Crystal	Space group	System	lab value	Theory	Remark	Result
BaSr2Nb3O9	P4/mmm	-	-	GGA-PBEsol	-	volume 13.2 A^3/atom
zabuyelite (Li2CO3)	C2/c	+2.4% biaxial strain in the (001) plane, other dimensions held	unstrained Li2CO3 (C2/c): highest zone-centre phonon = 1468 cm⁻¹ (powder, ATR infrared spectroscopy)	GGA-PBEsol	without LO-TO splitting	highest-frequency Γ mode without LO–TO splitting 1452 cm⁻¹
Mn3Co4	R-3m	-1% isotropic strain within the (0001) plane	-	LDA	-	near-Fermi-level density of states (DOS, window half-width ≈ 0.2 eV) 1.506 states/eV per atom; total energy per atom referenced to zero strain 4.589 meV atom⁻¹; mean in-plane stress σ∥ (positive = tensile) -7.873 GPa
PbZnSSe	P4/mmm	-	-	LDA	-	volume 21.5 A^3/atom
InP	-	-	bulk modulus = 71.1 GPa (zincblende, single crystal, 300 K, from measured elastic constants, ultrasonic wave velocities)	PBE+D3(BJ)	-	bulk modulus 65 GPa
ReWTe4	P-6m2	-	-	rev-vdW-DF2	-	calculated bandgap 0.00 eV
Na2HgF4	I4/mmm	at p = 2 GPa	-	r²SCAN	-	volume 16.9 A^3/atom
Pb2GaSbO6	P4/mmm	-2% isotropic strain within the (100) plane	-	GGA-PBEsol	-	total energy per atom referenced to zero strain 10.30 meV atom⁻¹; mean in-plane stress σ∥ (positive = tensile) -6.888 GPa